First-principles data

## orthorhombic boron nitride [No. 42], nanosheet, 3 layers
HSE06@PBE results
ionization potential (IP): 6.51 eV

## breithauptite (nickel monoantimonide) [No. 194]
LDA results
DOS near EF (about ±0.4 eV): 0.608 states/eV per atom

## tetragonal dicopper antimonide [No. 129], point defect Cu_Sb⁰, 24-atom cell, Sb-rich
PET-OMAD-S (machine-learned potential) results
defect formation energy: 0.89 eV

## AuBe5-type ZrNi₅ [No. 216], point defect Ni_Zr⁰, 24-atom cell
PBE results
remark: doubtful
DOS near EF (about ±0.4 eV): 1.410 states/eV per atom
DOS spin polarization near EF: -10.94 %

## orthorhombic diantimony triselenide [No. 62], nanosheet, 1 layer
PBE+D2 results
ionization potential (IP): 5.17 eV
experiment: Sb2Se3 (orthorhombic, Pbnm setting, Pnma): ionisation energy = 5.13 eV ((100) face, XPS valence band edge and secondary electron cut-off)

## alpha-GeSe [Pnma], sheet, 3 layers
rev-vdW-DF2 results
ionization potential (IP): 4.71 eV
experiment: GeSe (orthorhombic layered, Pnma): ionisation energy = 5.48 eV (XPS)

## cubic NaIn [No. 221]
PBE results
formation energy per atom: -0.07 eV per atom

## manganese aluminium boride MAB phase
PBE results
DOS near EF (about ±0.4 eV): 0.581 states/eV per atom
DOS spin polarization near EF: 16.57 %
highest spin moment of any atom: 0.338 μ_B
experiment: ordered moment = 0.71 μB (for Mn, at 1.6 K, by neutron diffraction)

## RuCoAl2 [P4/mmm], (110) surface, 6.2 Å film
PBEsol results
E_vac − EF: 4.87 eV

## orthorhombic Nb₂CN(100) surface [No. 44], 7.4 Å film
PBEsol results
surface energy: 3.06 J m-2

## hexagonal Mg₃SeTe₂(10-10) surface [No. 186], 7.8 Å film
PBE results
ionization potential (IP): 5.70 eV

## NbMoS2Se2 [P3m1], neutral O interstitial, under -0.8% of biaxial strain in the (0001) plane, 24-atom cell
PBE results
DOS near EF (about ±0.4 eV): 0.235 states/eV per atom

## rhombohedral ordered Al₀.₅In₁.₅O₃ [No. 146]
mBJ results
CBM effective mass: 0.30 m_0

## orthorhombic Fe₃PtPdNi [No. 38], point defect Ru_Fe (next to 4 Fe, 2 Ni, 2 Pd and 4 Pt), 1 in 18
PBEsol results
energy of substitution: 0.70 eV

## cubic lutetium hexaboride [No. 221]
SCAN results
theoretical band-gap energy: 0.00 eV

## monoclinic hafnium(IV) silicate [No. 5]
PBE results
atomic volume: 19.7 A^3/atom
experiment: HfSiO4 (I41/amd): volume = 10.73 Å³/atom (diffraction)

## CdGeAs2, (110) film, about 8 Å thick (on the ordered crystal's own axes), with Bi for the outermost As
HSEsol results
ionization potential (IP): 4.83 eV

## orthorhombic Ru₂Pt [No. 71], point defect v_Ru⁰, 27-atom cell, Pt-rich
r2SCAN results
defect formation energy: 2.51 eV

## rhombohedral potassium metaniobate [No. 160], point defect Sr_K, 1 in 7
PBEsol results
lattice parameter a: 5.641 Å
c: 6.909 Å
⟨dNN⟩ (dopant site, 12-fold coordination): 2.772 Å
ΔV_atom/V_atom: -1.075 %

## trigonal ScVBr₆ [No. 162], point defect Ti_Sc, 1 in 6
rVV10 results
lattice parameter a: 6.511 Å
c: 6.357 Å
⟨dNN⟩ (dopant site, 6-fold coordination): 2.558 Å
ΔV_atom/V_atom: -0.575 %

## orthorhombic TiTaSiGe(100) surface [No. 31], 7.0 Å film
PBE results
surface energy: 1.64 J m-2

## Mg4SnGeO4Se4 [Cm]
LDA results
remark: doubtful: the cell and its end members may not have kept one structure
formation energy referenced to the Cm phases of Mg₂GeO₂Se₂ and Mg₂SnO₂Se₂: -18.40 meV/atom

## monoclinic ordered Hf₀.₅Zr₀.₅Se₂(010) surface [No. 11], 7.9 Å film
HSE06@PBE results
theoretical band-gap energy: 1.79 eV

## cubic Mg₃Sc(111) surface [No. 221], 10.3 Å film
r2SCAN results
E_vac − EF: 3.73 eV

## monoclinic CoIr₂(001) surface [No. 15], 8.6 Å film
PBEsol results
remark: doubtful
magnetic moment: 0.36 μB/atom

## ScHf2Nb [Pmm2], Na substituting for Hf (next to 6 Hf, 2 Nb and 4 Sc), 25% Na
rSCAN results
DOS near EF (about ±0.4 eV): 0.920 states/eV per atom

## rhombohedral ordered Al₀.₅InGa₀.₅O₃ [No. 146]
PBE+D3(BJ) results
remark: doubtful: it includes the strain energy of another functional's geometry
formation energy referenced to the R3 phases of AlGa₃O₆ and AlIn₃O₆: 7.736 meV/atom

## C15 TaCo2 [Fd-3m], Zn substituting for Co, 1 in 16
PBE results
remark: doubtful
total spin moment per cell: 1.714 μ_B

## tetragonal palladium(IV) fluoride(100) surface [No. 109], 9.9 Å film
SevenNet-0 (machine-learned potential) results
surface energy: 0.30 J m-2

## rhombohedral NiSb₂Te₄ [No. 166], nanosheet, 2 layers
vdW-DF-C09 results
DOS near EF (about ±0.2 eV): 0.691 states/eV per atom

## orthorhombic ordered Mg₀.₅Zn₀.₅O [No. 26]
r2SCAN results
theoretical band-gap energy: 2.66 eV
experiment: Mg0.5Zn0.5O (alloy, P63mc): band gap = 4.5 eV (film)

## hexagonal HfTaN₂(11-20) surface [No. 187], 6.0 Å film
PBE results
remark: doubtful: it includes the strain energy of another functional's geometry
surface energy: 2.38 J m-2